Simulation summary

compound	space group	system	functional	remark	result	experiment
As2Ga2In2PSb	Cmm2	-	PET-OMat-S (machine-learned potential)	-	mean atomic volume 27.4 Å3/atom	-
4H-ZnS	P63mc	at 7.5 GPa	DD-RSH-CAM	-	calculated min. direct gap 4.348 eV	ZnS (4H, P63mc) at ambient pressure: band gap 3.85 eV
F6FeMg	R-3	+2.4% biaxial strain in the (0001) plane	PET-OMat-S (machine-learned potential)	-	softest optical mode frequency at q = 0 (negative if unstable) 91.34 cm^-1	-
TaNbMn	Ima2	-	PBEsol	-	polycrystalline longitudinal sound velocity 4.699 km s⁻¹; polycrystalline transverse sound velocity 1.692 km s⁻¹; elastic Debye temperature θD 229.4 K	-
WC-type molybdenum phosphide	-	+0.8% uniaxial strain along [1-100]	HSE06	without LO-TO splitting	highest Γ-point phonon frequency 422 cm^-1	unstrained MoP (P-6m2): highest zone-centre phonon 409 cm⁻¹ (single crystal, Raman at room temperature)
Nb3PtTa	Cm	-	PET-OMat-S (machine-learned potential)	-	bulk elastic modulus 188 GPa	-
aluminum tantalate	Cmmm	on the lattice of GaTaO4	RS-DDH	-	calculated min. direct gap 4.098 eV	-
AgIn4LaMg	P4/mmm	-	HSE12s	-	softest optical mode frequency at q = 0 (negative if unstable) 56.79 cm^-1	-